Q: What does PBEsol give for a 2D slab of zinc indium telluride (ZnIn₂Te₄) (remark: doubtful)?
A: The electron work function is 5.77 eV.

Q: What does r²SCAN give for GaSc₃ (space group I4/mmm, #139)?
A: The volume is 21.2 Å³/atom.

Q: What does HSE06 give for ordered Cd₀.₈Hg₀.₂Se₀.₂Te₀.₈ (space group I4mm, #107)?
A: The calculated band gap is 0.00 eV.

Q: What does PBEsol+U give for ZnGa2S2TeSe (space group P1)?
A: The volume is 23.3 Å³/atom.

Q: What does HSE06 give for MoAgLiO₄ (space group I4̄, #82)?
A: The calculated band gap is 4.32 eV.

Task: estimate the DD-RSH-CAM result for C₇H₃ClN₂O₂ (space group P1̄, #2) (+0.8% uniaxial strain along [010]).
Answer: calculated band gap 5.77 eV

Q: What does PBEsol give for HfNbLiCuSn4 (space group Pmm2)?
A: The reflectance at 589 nm is 55.95 %, the optical constant n at 589 nm is 3.574, the extinction coefficient k at 589 nm is 3.396, the optical constant n at 193 nm is 1.012 and the extinction coefficient k at 193 nm is 2.637.

Q: What does MACE-MPA-0 (machine-learned potential) give for AgCrHf₂ (space group P4/mmm, #123)?
A: The lowest zone-center optical phonon frequency (negative if imaginary) is 61.22 cm-1.

Task: estimate the rVV10 result for C₁₀H₃Br₂Cl₂IN₂ (space group P1, #1) (at 2 GPa).
Answer: me* 2.78 m₀

In experiments on unstrained W (Im-3m), the band gap is 0 eV (a metal, no gap).
Task: estimate the HSE06 result for wolfram (W) (space group Fd3̄m, #227) (+2.25% biaxial strain in the (001) plane, other dimensions held).
Answer: calculated band gap 0.00 eV

Q: What does BEEF-vdW give for AlIn₂Cd₃ (space group Cmmm, #65) (-3.6% biaxial strain in the (001) plane, other dimensions held)?
A: The calculated band gap is 0.00 eV.

Task: estimate the RS-DDH result for CH3SiNO (space group Pnma) (+1% biaxial strain in the (001) plane).
Answer: calculated band gap 9.33 eV

Q: What does HSE06 give for Tl₃K₂RbI₆ (space group C2/m, #12)?
A: The me* is 0.42 m₀.

Q: What does r²SCAN give for PdFe₇ (space group I4/mmm, #139) (on the lattice of Fe7Ni)?
A: The average DOS within approximately ±0.2 eV of the Fermi level is 0.396 states/eV per atom, the spin polarisation near the Fermi level is -40.55 %, the highest spin moment of any atom is 2.934 μ_B and the orbital magnetic moment μL of the most magnetic species is 0.042 μ_B.

Q: What does rev-vdW-DF2 give for PoBiBr (space group P3m1)?
A: The lowest zone-center optical phonon frequency (negative if imaginary) is 66.47 cm-1, the strong-absorption onset (α = 10 μm⁻¹) is 1.560 eV, the reflectance at 589 nm is 49.11 %, the optical constant n at 589 nm is 5.018, the extinction coefficient k at 589 nm is 1.796 and the optical constant n at 193 nm is 0.722.

Experiment gives BaTiO3 (P4mm) a band gap of 3.05 eV (approximate value).
Task: estimate the DD-RSH-CAM result for rhombohedral barium metatitanate (space group R3m, #160).
Answer: calculated band gap 5.07 eV